We ran PBEsol+DMFT on TiV2MoS6 in R3 and found that its largest long-lived d-shell local moment in the paramagnetic state is 1.938 μB and its largest instantaneous d-shell moment m_inst is 2.445 μB.
We ran SevenNet-0+D3(BJ) (machine-learned potential) on Mg4SnZnO6 in C2/m and found that its arithmetic mean of the Voigt and Reuss shear moduli is 46.61 GPa, its polycrystalline Young's modulus (Hill) is 127.3 GPa, its VRH Poisson's ratio is 0.365, its isotropic aggregate V_P is 6.685 km/s, its polycrystalline transverse sound velocity is 3.079 km/s and its θ_D from the mean sound velocity is 469.8 K.
When Li2TlBiO4 in I-42m is calculated with r²SCAN+D4, the hole effective mass (harmonic mean over directions) is 0.829 mₑ.
When SO2 in P42/mbc is calculated with CHGNet 0.3.0+D3(BJ) (machine-learned potential), the lowest optical-branch frequency at the BZ center (negative for an imaginary mode) is -386.2 cm⁻¹.
When Zr3S2Se4 in R3 (under 1.5 GPa) is calculated with GFN1-xTB (tight binding) (remark: doubtful: it relaxed to a cell whose proportions differ from the given one's by over 8%; without LO-TO splitting), the highest Γ-point phonon frequency is 268 cm⁻¹.
We ran HSE06 on Ti3Cu in Fm-3m (remark: doubtful: the cells may be in different spin or electronic states, so their differences needn't come from the stated change) and found that its formation energy from the elements is 0.05 eV per atom.
When PdO2 in Pa-3 is calculated with SCAN, the DOS near E_F (about ±0.4 eV) is 0.683 states/eV per atom.
When RbMg4P2Bi in R-3m is calculated with SOGGA, the volume per atom is 26.4 Å3/atom.
We ran r²SCAN+rVV10 on Pb2BiInS5 in Cmc2_1 and found that its volume per atom is 24.7 Å3/atom.
When YZnIn2 in P4/mmm is calculated with r2SCAN, the ρλ figure of merit for basal-plane transport is 16.38 10⁻¹⁶ Ω m² and the c-axis resistivity–mean free path product is 16.62 10⁻¹⁶ Ω m².
We ran MACE-MPA-0 (machine-learned potential) on TaNbW2Mo8 in P-1 (+2.4% biaxial strain in the (100) plane, other dimensions held) and found that its lowest optical-branch frequency at the BZ center (negative for an imaginary mode) is 98.62 cm⁻¹.
When Sr2Cr3As2O2 in I-4m2 (under 12 GPa) is calculated with mBEEF, the net spin moment is 0.34 μ_B/atom.
When LiSr2AgO4 in P4/mmm (-1.5% [001] uniaxial strain) is calculated with HSE06, the volume per atom is 13.6 Å3/atom.
We ran RPA@r²SCAN on IrSn2 in I4/mcm and found that its energy relative to the Fm-3m phase is 32.97 meV/atom.
When MgCd3S2Se2 in R3m is calculated with PBEsol (remark: doubtful), the static dielectric constant κ is 9.5.
When PdHgF6 in R-3 is calculated with PBEsol, the computed electronic band gap is 1.56 eV.
We ran PBEsol on ordered AlAs0.6P0.4 in R3m and found that its hole effective mass (harmonic mean over directions) is 0.289 mₑ.
We ran HSEsol on B1 TaC (+4.5% [110] uniaxial strain) and found that its computed electronic band gap is 0.00 eV.
We ran HSE06 on Ca3Cd2 in P-3m1 and found that its computed electronic band gap is 0.00 eV.
When rhombohedral graphite (C) ([1-100], [11-20] shear strain component = +2.25%) is calculated with optB88-vdW (remark: without LO-TO splitting), the highest Γ-point phonon frequency is 1567 cm⁻¹. Measurements on unstrained C (diamond, Fd-3m) find a highest zone-centre phonon of 1331 cm⁻¹ (Raman).
When ordered Si0.25Ge0.75O2 in P-4 is calculated with PBEsol, the volume per atom is 15.7 Å3/atom.
When ordered In2.5Ga0.5S4 in I-4 (under 6 GPa) is calculated with PBEsol, the volume per atom is 19.1 Å3/atom.
We ran vdW-DF2 on BiSb3Se4Te2 in Cm and found that its volume per atom is 34.0 Å3/atom.
We ran PBEsol on VPd2Al in Fm-3m (constrained to the VNi2Al lattice) and found that its net spin moment is 0.00 μ_B/atom.
When ordered ZnS0.8Se0.2 in Cm is calculated with SevenNet-0 (machine-learned potential), the compression modulus is 68 GPa.
We ran TM on CoPt in Pmma (remark: not the ground state; doubtful: it includes the strain energy of another functional's geometry) and found that its formation energy from the elements is -0.05 eV per atom. Experimentally, CoPt (P4/mmm) has a formation enthalpy of -25 kJ/mol, or -0.13 eV/atom (thermochemical compilation).
We ran PBEsol on Ni3In2Ag in P6/mmm and found that its volume per atom is 16.4 Å3/atom.
When SnWMoTe6 in Cm is calculated with optB88-vdW, the formation energy from the elements is -0.03 eV per atom.
When D022 VPd3 in I4/mmm ([100], [001] shear strain component = +4.5%) is calculated with MEAM (force field), the strain energy per atom is 9.263 meV/atom and the τ is 4.582 GPa.
When Li2Tl2STe3 in C2 (+1% biaxial (001) strain at constant perpendicular cell length) is calculated with HSE06, the average distance from each atom to its closest neighbor is 2.616 Å, the minimum first-shell distance around Tl is 2.602 Å and the longest Tl–X distance (X = first-shell neighbor) is 2.860 Å.
We ran MACE-MPA-0 (machine-learned potential) on SrInSiH in P3m1 and found that its arithmetic mean of the Voigt and Reuss shear moduli is 30.26 GPa, its polycrystalline Young's modulus (Hill) is 76.11 GPa, its elastic constant C11 is 102.9 GPa, its elastic constant C12 is 35.41 GPa, its elastic constant C13 is 31.08 GPa and its elastic constant C33 is 76.04 GPa.
We ran HSE06 on Ba2AgAuO4 in C2/m and found that its formation energy from the elements is -1.45 eV per atom.